{"formula": "monoclinic MgSrBaB₂S₆", "sg": "Cm, monoclinic", "case": "-2% biaxial strain parallel to (100)", "xc": "HSE06 hybrid DFT", "theoretical smallest valence-to-conduction band gap at the same k-point [eV]": 2.588}
{"formula": "tetragonal Nb₄N₅", "sg": "I4/m, tetragonal", "case": "+0.8% biaxial strain parallel to (001)", "expt.": "unstrained Nb4N5 (I4/m): volume 11.28 Å³/atom (diffraction)", "xc": "HSE06 hybrid DFT", "V/N [Å³ per atom]": 11}
{"formula": "monoclinic Al₄Ga₂PNAs₄", "sg": "Cm, monoclinic", "case": "shear strain of +4.5% between the [001] and [010] directions", "xc": "GGA-PBEsol", "lowest ω_opt(Γ) (< 0 if imaginary) [1/cm]": 72.21}
{"formula": "Sr2YFeO6", "sg": "Fm-3m", "xc": "r2SCAN meta-GGA", "remark": "not the ground state", "largest local magnetic moment (spin contribution) [μB]": 2.492}
{"formula": "L12 Pd3Sn", "sg": "Pm-3m", "xc": "GGA-PBEsol", "polycrystalline shear modulus in the Voigt-Reuss-Hill approximation [GPa]": 66.99, "VRH-averaged elastic modulus E [GPa]": 178.7, "stiffness matrix element C11 [GPa]": 245.6, "stiffness matrix element C12 [GPa]": 146.0, "stiffness matrix element C44 [GPa]": 81.68, "Poisson's ratio (Hill)": 0.334}
{"formula": "rhombohedral Hg₅Se₄Te", "sg": "R3m, rhombohedral", "xc": "r2SCAN meta-GGA", "remark": "without LO-TO splitting", "highest phonon wavenumber at q = 0 (without LO–TO splitting) [1/cm]": 173}
{"formula": "monoclinic ZnPbSrO₂ICl", "sg": "Cm, monoclinic", "xc": "HSE06 hybrid DFT", "density [g/cm³]": 5.477, "average nearest-neighbor distance [Å]": 2.351, "unit cell dimension a [Å]": 11.46, "cell length b [Å]": 4.043, "unit-cell parameter c [Å]": 8.329, "β (conventional cell) [degrees]": 119.4}
{"formula": "MgLaAg2Zn2", "sg": "P-3m1", "xc": "r2SCAN meta-GGA", "lowest ω_opt(Γ) (< 0 if imaginary) [1/cm]": 53.12}
{"formula": "trigonal CdPb₅Se₃Te₃", "sg": "P3m1, trigonal", "xc": "GFN1-xTB (tight binding)", "V/N [Å³ per atom]": 28}
{"formula": "monoclinic HfLu₂O₅", "sg": "C2/c, monoclinic", "xc": "r2SCAN+D3(BJ)-ATM", "remark": "doubtful: it includes the strain energy of another functional's geometry", "enthalpy of formation [eV/atom]": -3.8}
{"formula": "rhombohedral Pt₃S₄O₂", "sg": "R3, rhombohedral", "xc": "r2SCAN+D3(BJ)", "direction-averaged hole mass mh (harmonic mean) [m_e]": 0.988, "frequency of the highest optical mode at Γ in the computed cell [1/cm]": 438.7}
{"formula": "trigonal RhAgTl₂H₆", "sg": "P3̄m1, trigonal", "xc": "GGA-PBEsol", "remark": "without LO-TO splitting", "highest phonon wavenumber at q = 0 (without LO–TO splitting) [1/cm]": 1812}
{"formula": "tetragonal PtV₈", "sg": "I4/mmm, tetragonal", "xc": "vdW-DF-C09", "remark": "doubtful: it includes the strain energy of another functional's geometry", "enthalpy of formation [eV/atom]": -0.2}
{"formula": "tetragonal CdAu₂I₄", "sg": "I4̄2m, tetragonal", "case": "using the Ag₂CdI₄ cell parameters", "xc": "B3LYP+SOC", "theoretical smallest valence-to-conduction band gap at the same k-point [eV]": 1.824}
{"formula": "tetragonal ZnMg₄O₅", "sg": "I4/mmm, tetragonal", "xc": "GGA-PBEsol", "stiffness matrix element C13 [GPa]": 104.8, "stiffness matrix element C33 [GPa]": 291.0, "stiffness matrix element C44 [GPa]": 129.8, "Poisson's ratio (Hill)": 0.222, "polycrystalline longitudinal sound velocity [km s⁻¹]": 8.616, "transverse elastic wave velocity in the polycrystal [km s⁻¹]": 5.152}
{"formula": "zinc-blende ZnSe", "sg": "F-43m", "case": "+0.5% uniaxial strain along [110]", "expt.": "unstrained ZnSe (zinc blende, F-43m): highest zone-centre phonon 205 cm⁻¹ (powder, 300 K, Raman scattering)", "xc": "GGA-PBEsol", "remark": "without LO-TO splitting", "highest phonon wavenumber at q = 0 (without LO–TO splitting) [1/cm]": 210}